{"compound": "Ga2AlP3", "space_group": "Cc, no. 9", "system": "+2.25% uniaxial strain along [001], other dimensions held", "method": "DFT (PBEsol)", "calculated band gap [eV]": 1.42}
{"compound": "B2 ruthenium monoaluminide", "method": "DFT (PBE)", "elastic constant C44 [GPa]": 125.9, "Poisson's ratio (Hill average)": 0.276, "longitudinal speed of sound in a polycrystal [km/s]": 6.671, "transverse speed of sound in a polycrystal [km/s]": 3.713, "elastic Debye temperature [K]": 516.4, "measured": "Poisson's ratio = 0.28 (polycrystal, experimental column of Table 8)"}
{"compound": "In5GaP2Sb4", "space_group": "Cm, no. 8", "method": "PET-MAD-S 1.6+D3(BJ) (machine-learned potential)", "lowest optical phonon at the zone centre (negative if imaginary) [cm⁻¹]": 31.81}
{"compound": "HfGe2Si3N8", "space_group": "Pm, no. 6", "system": "-0.8% biaxial strain in the (100) plane", "method": "MACE-MPA-0 (machine-learned potential)", "volume [Å³/atom]": 12.0}
{"compound": "NaCa4AsO3", "space_group": "P-6m2, no. 187", "method": "DFT (r2SCAN)", "electron effective mass [m_e]": 0.37}
{"compound": "In4P2AsSb", "space_group": "R3m, no. 160", "method": "DFT (r2SCAN)", "volume [Å³/atom]": 28.7}
{"compound": "gallium orthovanadate", "space_group": "Cmmm, no. 65", "method": "HSEsol", "calculated band gap [eV]": 1.69}
{"compound": "HfZrO4", "space_group": "P4/nbm", "method": "hybrid DFT (HSE06)", "calculated band gap [eV]": 5.48}
{"compound": "greenockite (cadmium monosulfide)", "system": "on the lattice of HgS", "method": "DFT (PBEsol)", "electron effective mass [m_e]": 0.11, "measured": "unstrained CdS (hexagonal, P63mc): electron mass = 0.21 m_e"}
{"compound": "Ni2NCl", "space_group": "P3m1", "method": "DFT (PBEsol)", "volume [Å³/atom]": 12.8}
{"compound": "SbVS4", "space_group": "P3m1", "method": "DFT (r2SCAN)", "remark": "doubtful: it includes the strain energy of another functional's geometry", "formation energy [eV/atom]": -0.49}
{"compound": "Sr2PbSnF8", "space_group": "P4mm, no. 99", "system": "on the lattice of Ba2PbSnF8", "method": "DFT (LDA)", "hole mass (harmonic mean over directions) [m_e]": 2.598}
{"compound": "diyttrium tricarbide", "space_group": "I-43d, no. 220", "system": "+2.25% biaxial strain in the (001) plane", "method": "DFT (r2SCAN)", "volume [Å³/atom]": 14.5}
{"compound": "ordered HgS0.5Te0.5", "space_group": "R-3m, no. 166", "method": "DFT (LDA)", "density of states within about 0.2 eV of the Fermi level [states/eV per atom]": 0.506, "mean Fermi velocity [10⁵ m/s]": 6.353}
{"compound": "Zr6Co7Sn16", "space_group": "Fm-3m, no. 225", "method": "DFT (PBE)", "volume [Å³/atom]": 19.7}
{"compound": "ordered NbAs0.5P1.5", "space_group": "Cm, no. 8", "system": "-0.75% uniaxial strain along [001]", "method": "DFT (PBEsol)", "volume [Å³/atom]": 16.1}